Simulation summary

Crystal  Symmetry  System  Theory  Remark  Result  experimental value
AgI  No. 216  zinc-blende starting geometry  PBE+D3(BJ)  -  mean high-frequency relative permittivity 5.275  electronic permittivity = 4.72 (zinc blende)
rutile O2Ti  -  -  PBE  -  mean high-frequency relative permittivity 7.924; polarization-averaged long-wavelength refractive index 2.815  electronic permittivity = 6.34 (average over crystal directions), refractive index = 2.71 (rutile, average)
beta-As2Mg3  -  (10-10) plane strained biaxially by +2%  PBEsol  doubtful  mean high-frequency relative permittivity 11.33; polarization-averaged long-wavelength refractive index 3.366  -
InLiO2  No. 187  -  PBE  doubtful  mean high-frequency relative permittivity 4.799; polarization-averaged long-wavelength refractive index 2.191  -
anti-Ruddlesden-Popper Ca4Sb2O  I4/mmm  +1.6% biaxial strain in the (001) plane, other dimensions held  PBEsol  doubtful  mean high-frequency relative permittivity 9.769; polarization-averaged long-wavelength refractive index 3.126  -
Au3ClCsSb  No. 156  -  PBE  doubtful  mean high-frequency relative permittivity 9.666  -
AlN  F-43m  -  r2SCAN  -  mean high-frequency relative permittivity 4.256  electronic permittivity = 4.2 (zinc blende)
NaCl-type ITl  -  (001) plane strained biaxially by +1%, remaining dimensions unchanged  LDA  -  mean high-frequency relative permittivity 5.686  unstrained ITl (Cmcm): electronic permittivity = 7.7 (square of refractive index, labelled sodium D line)
AlCuO6Ti2  No. 146  (0001) plane strained biaxially by -0.75%  r2SCAN  doubtful  mean high-frequency relative permittivity 8.294; polarization-averaged long-wavelength refractive index 2.880  -
B1 ClLi  -  (111) plane strained biaxially by +2%  PBEsol  -  mean high-frequency relative permittivity 3.043; polarization-averaged long-wavelength refractive index 1.744; extraordinary minus ordinary refractive index -0.003; lowest zone-centre optic mode frequency (negative when imaginary) 185.6 cm⁻¹  unstrained ClLi (Fm-3m): electronic permittivity = 2.75, refractive index = 1.662 (at 589 nm, 298 K)
BrCs  No. 221  same cell size and shape as CsCl  PBE+D3(BJ)  -  mean high-frequency relative permittivity 3.309; polarization-averaged long-wavelength refractive index 1.819; extraordinary minus ordinary refractive index 0.000  unstrained BrCs (Pm-3m): electronic permittivity = 2.8; unstrained BrCs (cubic, Pm-3m): refractive index = 1.6984 (at 589 nm, 298 K)
Al2GaInN12Sc8  No. 2  (001) plane strained biaxially by -1.5%  PBE  doubtful  mean high-frequency relative permittivity 9.347; polarization-averaged long-wavelength refractive index 3.057  -
Bi2Br9Cs3  No. 164  under uniaxial strain of +1.5% in the [1-100] direction  PBEsol  -  mean high-frequency relative permittivity 4.164; polarization-averaged long-wavelength refractive index 2.041  -
rhombohedral perovskite Br3CsGe  -  (0001) plane strained biaxially by -1%  PBE  doubtful  mean high-frequency relative permittivity 4.090; polarization-averaged long-wavelength refractive index 2.022  -
YInN2  R-3m  at 4.5 GPa  PBE  -  mean high-frequency relative permittivity 8.525  -
FRb  No. 216  -  PBEsol  -  mean high-frequency relative permittivity 1.842; polarization-averaged long-wavelength refractive index 1.357; extraordinary minus ordinary refractive index 0.000  FRb (Fm-3m): refractive index = 1.396 (at 589 nm, 298 K); FRb (phase not stated): electronic permittivity = 1.93 (squared refractive index extrapolated from visible to infinite wavelength)